DFT results

According to LDA, the point defect Ga(Al) in InAlO3 (R3c) (1 out of 8) has a lattice constant a of 5.125 Å, a lattice constant c of 13.27 Å, a mean distance from the doped site to its 6 nearest neighbours of 1.980 Å and a change in volume per atom of 1.078 %.
According to PBEsol, ordered Sc0.5Al0.5YN2 (P-42m) has a lattice constant a of 4.973 Å and a lattice constant c of 4.807 Å.
According to PBEsol, ordered Sc0.25Al0.75N (P3m1) has a lattice constant a of 3.200 Å and a lattice constant c of 10.24 Å.
At the PBEsol level, the point defect Sc(Zr) (next to 6 Ge and 4 Si) in ordered Zr0.5Ti0.5SiGe (P2) (1 out of 4) shows a lattice constant a of 6.159 Å, a lattice constant b of 5.006 Å, a lattice constant c of 6.169 Å, a mean distance from the doped site to its 10 nearest neighbours of 2.801 Å and a change in volume per atom of -0.121 %.
According to PBE, the point defect Ge(Ga) in ordered Ga0.5Al1.5O3 (R-3) (1 out of 4) has a lattice constant a of 4.954 Å, a lattice constant c of 13.73 Å, a mean distance from the doped site to its 6 nearest neighbours of 2.090 Å and a change in volume per atom of 1.339 %.
According to PBE, ordered GaAs0.2Sb0.8 (I-4m2) has a lattice constant a of 4.340 Å, a lattice constant c of 30.50 Å, a density of 5.265 g/cm³, a mean distance to the nearest neighbour of 2.641 Å and a shortest distance between two atoms of 2.563 Å.
According to rev-vdW-DF2, Sb substituting for Se (next to 3 Mo) in NbMoSe4 (P-6m2) (6.25% Sb) has a lattice constant a of 3.411 Å, a lattice constant c of 12.39 Å, a mean distance from the doped site to its 3 nearest neighbours of 2.745 Å and a change in volume per atom of -0.719 %.
At the r2SCAN level, the point defect As(Ge) (next to 1 Ge and 3 Sn) in SnGeSi (P3m1) (1 out of 8) shows a lattice constant a of 4.177 Å, a lattice constant c of 10.27 Å, a mean distance from the doped site to its 4 nearest neighbours of 2.626 Å and a change in volume per atom of 0.418 %.
At the PBE level, ZrHf5N6 (C2/m) shows a lattice constant a of 16.71 Å, a lattice constant b of 3.211 Å, a lattice constant c of 5.568 Å, a density of 12.59 g/cm³, a mean distance to the nearest neighbour of 2.257 Å and a β of the conventional cell of 109.4 °.
At the PBE level, the point defect Sb(As) (5-fold site) in LaIr2As2 (Cmme) (1 out of 12) shows a lattice constant a of 6.101 Å, a lattice constant b of 6.378 Å, a lattice constant c of 9.955 Å, a mean distance from the doped site to its 5 nearest neighbours of 2.711 Å and a change in volume per atom of 1.993 %.
At the PBEsol level, LaS (Immm) shows a lattice constant a of 4.103 Å, a lattice constant b of 4.104 Å, a lattice constant c of 5.803 Å, a density of 5.811 g/cm³, a mean distance to the nearest neighbour of 2.902 Å and a mean distance from La to its 6 nearest neighbours of 2.902 Å. In the lab, LaS (cubic, Fm-3m) shows a density of 5.61 g/cm³ (298 K).
According to PBEsol, Ba3SiO5 (I4/mcm) has a lattice constant a of 7.220 Å and a lattice constant c of 11.22 Å. In the lab, it shows a = 7.302, c = 11.218 Å (diffraction).